Al2MnSi in P6_3/mmc, hexagonal was studied in r2SCAN, where its shear modulus of elasticity equals 85 GPa and its modulus of elasticity equals 210 GPa.

Within derived from a search for surface states (r2SCAN), AlCuMg2Se4 in Pmn2_1, orthorhombic is found to have a semilocal E_g(surface)/E_g(bulk) of 94 %.

Ga4SnSb2Te in I-4 was studied in HSE06, where its theoretical smallest direct band-gap energy E_g,dir equals 0.58 eV, its mass density equals 5.41 g cm⁻³ and its E_hull (compound itself excluded from the hull) equals 23 meV per atom.

orthorhombic MnCoSi in Pnma was studied in r2SCAN, where its specific surface energy of the easiest face in its most favourable termination equals 1.87 J m⁻² and its WF of the most easily formed facet in its most stable termination equals 4.29 eV.

Ag2Cr3S8Ta in R-3m, rhombohedral was studied in r2SCAN, where its maximum on-site magnetic moment equals 2.79 μB, its magnetic polarization J equals 0.00 T and its energy by which FM order is favored over the best competing order equals -3 meV per magnetic atom.

Within a hybrid's calculation of manganese's light (HSE06 ΔSCF on r2SCAN+U's structure, scaled to measurement), O4Sb2Zn in P4_2/mbc, tetragonal is found to have an emission energy E_em of Mn²⁺ of 1.589 eV.

HgO6Ta2 in Pbcn, orthorhombic was studied in r2SCAN+rVV10, where its mass density equals 9.59 g cm⁻³, its E_hull (compound itself excluded from the hull) equals 39 meV per atom and its E_coh equals 6.36 eV per atom.

Within r2SCAN+rVV10, Cd4ZnTe5 in I-4 is found to have a weighted surface energy of the Wulff shape of 0.38 J m⁻², a surface area fraction of the dominant form on the equilibrium crystal shape of 67 %, a Wulff shape flatness of 1, an elongation of the crystal's equilibrium form of 1.002, an equilibrium morphology sphericity of 0.90 and a formation energy of a 5 nm nanoparticle of -0.412 eV per atom.

Within HSE06+D3, Ag2SiTe4Zn in I-4, tetragonal is found to have a magnetic moment per atom of 0.0 μB/atom.

GeIn2Se in I-42d, tetragonal was studied in HSE06, where its theoretical smallest direct band-gap energy E_g,dir equals 0.48 eV and its theoretical band gap with SOC equals 0.38 eV.

A Ca vacancy defect (Vac_Ca) in CaO3Sn2 in Pnma, orthorhombic was studied in the study of a defect in DD-RSH-CAM (with r2SCAN+rVV10's lattice and size correction), where its defect acceptor level above the VBM (DD-RSH-CAM) equals 1.77 eV and its depth of the deepest CTL from the closest band edge (DD-RSH-CAM functional) equals 0.84 eV.

Within r2SCAN+rVV10, In2Se2Te in Cc, monoclinic is found to have a shear modulus of elasticity of 15 GPa and a modulus of elasticity of 38 GPa.

Within r2SCAN, NTiZr2(0001) surface in R-3m, rhombohedral (slab: large) is found to have an energy of adsorption of OH (r²SCAN meta-GGA) of -3.03 eV.

Within r2SCAN, ordered Hg0.2Cd0.8S in Cmc2_1, orthorhombic is found to have a mass density of 5.27 g cm⁻³, an E_hull (compound itself excluded from the hull) of 8 meV per atom and an E_coh of 2.64 eV per atom. As measured, Hg0.2Cd0.8S (phase not stated) has a density of 5.492 g/cm³ (orthorhombic, X-ray density from lattice parameters).

Interstitial O in Ba2HoCu2CoO7 in Pmmm was studied in r2SCAN+U (remark: 4f moments left out), where its binding energy (BE) of one additional O atom equals 1.45 eV, its relaxation volume of one O interstitial equals 8.4 Å³, its change in total magnetization of the cell upon insertion of one O atom equals 0.00 μB and its magnitude of the volume change on inserting one O atom equals 8.35 Å³.

Within r2SCAN, MgP4 in P2_1/c, monoclinic is found to have a cell volume per atom of 20 Å3/atom. Experiment gives it a volume of 19.46 Å³/atom (diffraction).

Ge2Mn13 in P-3m1, trigonal was studied in r2SCAN, where its shear modulus of elasticity equals 29 GPa and its modulus of elasticity equals 79 GPa.

Within r2SCAN, the (110) surface of PaOs in Pm-3m is found to have a surface energy γ of 1.1 J m⁻².

Within r2SCAN, MgPdZn2 in Fm-3m, cubic is found to have a mass density of 7.29 g cm⁻³, an E_hull (compound itself excluded from the hull) of 82 meV per atom, an E_coh of 2.56 eV per atom and a density of states at the Fermi level of 0.27 per eV per atom.

Cd2MgTe3 in Cc, monoclinic was studied in GLLB-SC, where its theoretical ΔE_g (smallest vertical gap minus band gap, GLLB-SC) equals 0.00 eV.

Within r2SCAN, Cr2FeTe4 in C2/m, monoclinic is found to have a cell volume per atom of 24 Å3/atom.

Within r2SCAN, K2O4SiZn(101) surface in Pca2_1, orthorhombic (remark: perhaps lowered by a distortion) is found to have a surface energy γ of 0.7 J m⁻².

Within r2SCAN, Li3Pb(111) surface in Fm-3m, cubic (remark: on (111), with the saddle 0.42 eV below the gas) is found to have an energy barrier for dissociating gaseous H2O on the surface (r²SCAN) of 0.00 eV.

Rb2PbO3 in Cmc21 was studied in HSE06+D3, where its magnetic moment per atom equals 0.0 μB/atom.

Sr3Sc2O5Se in P4/mmm was studied in r2SCAN, where its mass density equals 4.66 g cm⁻³, its E_hull (compound itself excluded from the hull) equals 27 meV per atom and its E_coh equals 6.00 eV per atom.

Within r2SCAN, AgCuSiTe4Zn in I-4, tetragonal is found to have a mass density of 5.70 g cm⁻³, an E_hull (compound itself excluded from the hull) of 26 meV per atom and an E_coh of 2.96 eV per atom.

theta-Al2O3 in C2/m was studied in r2SCAN, where its formation energy from the elements equals -3.3 eV per atom. In experiments on Al2O3 (phase not stated), the formation enthalpy is -1676 kJ/mol (298.15 K).

BNb5Si3 in P6_3/mcm, hexagonal was studied in r2SCAN, where its mass density equals 6.99 g cm⁻³, its E_hull (compound itself excluded from the hull) equals -6 meV per atom, its E_coh equals 6.57 eV per atom and its density of states at the Fermi level equals 0.46 per eV per atom.

CuSSb in Pnma, orthorhombic was studied in r2SCAN, where its shear modulus of elasticity equals 27 GPa and its modulus of elasticity equals 71 GPa.

Within HSE06, CdCu2Se2SiTe2 in Fmm2, orthorhombic is found to have a theoretical energy gap of 1.2 eV.

Within r2SCAN+rVV10, Cd8Hg7S8Se8Ta in P1, triclinic is found to have a cell volume per atom of 27 Å3/atom.

RuSi2Y in P2_1/m, monoclinic was studied in r2SCAN, where its cell volume per atom equals 18 Å3/atom.